| Formula | Symmetry | Case | Theory | Remark | Calculated band gap [eV] | experimental value |
|---|---|---|---|---|---|---|
| Pb2SnCl6 | R-3m | cell parameters taken from Pb2SnBr6 | vdW-DF3-opt1 | doubtful: a control may not isolate what it is meant to, or may not be quite as described | 2.14 | - |
| CdSiN2 | I-42d | +2.4% equibiaxial strain in (001), other strain components zero | DFT-HSE06 | - | 2.76 | - |
| Cs2HgSe | Fm-3m | - | vdW-DF | - | 2.07 | - |
| BaRh2GeAs | I4mm | - | DFT-HSE06 | - | 0.00 | - |
| Zr2SnPtS8 | P3m1 | cell parameters taken from Ti2SnPtS8 | r2SCAN+rVV10 | - | 0.64 | - |
| half-Heusler TiRhSb | - | - | HLE17 | - | 0.73 | - |
| AgCu8 | I4/mmm | - | WC | - | 0.00 | - |
| In4HgSeTe2 | P2/m | pressure: 4 GPa | optPBE-vdW | - | 0.00 | - |
| beta-zirconium(IV) molybdate | - | - | evGW@r2SCAN | - | 5.21 | - |
| CsRbTlInTe2 | Pm | - | GW (G0W0@r2SCAN) | - | 1.87 | - |
| TiMo5 | P4/mmm | - | DFT-HSE06 | - | 0.00 | - |
| MgAg2SiSe4 | Pmn2_1 | - | DFT (LDA) | - | 0.67 | - |
| yttrium platinum antimonide | F-43m | - | TASK | - | 0.45 | band gap = 0.16 eV (high-temperature resistivity) |
| zirconium(IV) selenide | C2/m | - | GFN1-xTB (tight binding) | - | 0.29 | ZrSe2 (phase not stated): band gap = 1.2 eV (single crystal, 298 K, indirect, E perpendicular to c, optical transmission) |
| Al3GaP2As2 | Amm2 | ε_[100] = -1.6%, uniaxial | HISS | - | 2.06 | - |
| MgZnO2 | P4/nmm | - | revPBE0 | - | 4.59 | MgZnO2 (alloy, P63mc): band gap = 4.5 eV (film) |
| Lu2Ga2P2SbAs | P2 | - | r2SCAN+rVV10 | - | 0.00 | - |
| Cs2IrClBr5 | I4mm | - | DFT-HSE06 | doubtful | 1.01 | - |
| Ag3VTe4 | P-43m | -2% biaxial strain in the (110) plane | HISS | doubtful: the k-points may have missed a band edge, or a crossing of bands | 1.42 | - |
| Rb2Ra2SO2 | C2/m | - | DFT (LDA) | - | 0.97 | - |
| InAlS3 | Cmc2_1 | - | HSE06+D3(BJ) | - | 3.12 | - |
| BAl4As4Sb | Imm2 | - | DD-r2SCANH | - | 1.12 | - |
| CsNaH2 | R3m | - | B3LYP | - | 4.01 | - |
| NaAuBaSe2 | P2/c | - | DFT-r2SCAN | - | 2.34 | - |